Computed values

Within SevenNet-l3i5 (machine-learned potential), Zn2ZrTiO6 in R3 is found to have a lowest zone-center optical phonon frequency (negative if imaginary) of 104.8 1/cm.
Within SevenNet-0 (machine-learned potential), magnesium metasilicate (MgSiO3) in C2/m (+2.25% [010] uniaxial strain) is found to have a lowest zone-center optical phonon frequency (negative if imaginary) of 141.7 1/cm.
In the lab, unstrained CuInO2 (R-3m) shows a volume of 13.60 Å³/atom (diffraction). copper indium oxide (CuInO2) in P3m1 (-2.25% isotropic strain within the (0001) plane) was studied in MACE-MPA-0 (machine-learned potential), where its atomic volume equals 14.2 A^3/atom.
ordered Sn0.5Ge0.5O2 in Pmn21 was studied in HSEsol, where its computed direct band gap equals 2.398 eV.